- Ta3Mo2Fe(110) (P4/mmm, No. 123), slab thickness = 8.9 Å: HISS calculated bandgap energy 0.00 eV
- Rb2TeSe2 (Cmc21), (110) surface, 12.7 Å film: N12-SX calculated bandgap energy 2.01 eV
- Cu2P(111) (Fm-3m, No. 225), slab thickness = 6.2 Å: r2SCAN meta-GGA DOS within ~0.2 eV of EF 0.811 states/eV per atom
- Sc2Pt9Zn (P4/mmm, No. 123), neutral hydrogen interstitial defect, 24 atoms per supercell, pure elements as reference: HSE06 hybrid DFT (remark: doubtful: it includes the strain energy of another functional's geometry) formation energy E_f 0.29 eV
- Sr3NbTi2O9 (P-3m1, No. 164): HSE06 hybrid DFT DOS within ~0.4 eV of EF 0.166 states/eV per atom
- Ag3Sb (Pmmn, No. 59): r2SCAN meta-GGA (remark: doubtful: the k-mesh, or the interpolation on it, may be too coarse) unit-cell parameter a 4.892 Å, lattice parameter b 5.993 Å, c 5.307 Å [experiment: a = 4.85, b = 5.99, c = 5.24 Å (diffraction, on the paper's own axes)]
- CaTi2O4 (Cmcm, No. 63), nickel substitutional on titanium, sublattice concentration 1/12: HSE06 hybrid DFT (remark: doubtful: the cell isn't fully relaxed) energy of substitution 0.14 eV
- MnFe3PdNi5 (Pmm2): r2SCAN meta-GGA (remark: doubtful: it relaxed to a cell whose proportions differ from the given one's by over 8%) calculated bandgap energy 0.00 eV
- GdLaO2 (R-3m, No. 166): r2SCAN meta-GGA total magnetic moment per atom 1.72 μ_B/atom
- BeB2C2 (Pmmn, No. 59), neutral antisite boron on the carbon sublattice (site 1 of 3), 40-atom supercell: r2SCAN meta-GGA average outward displacement of the defect's nearest neighbors 0.075 Å, largest displacement of a host atom 0.097 Å
- La2Ir3PdAl4 (P-4m2, No. 115), platinum substitutional on palladium, sublattice concentration 1/4: TM DOS within ~0.4 eV of EF 0.634 states/eV per atom
- Sr4O3 (P-43m, No. 215): r2SCAN meta-GGA V/N 26.6 Å^3/atom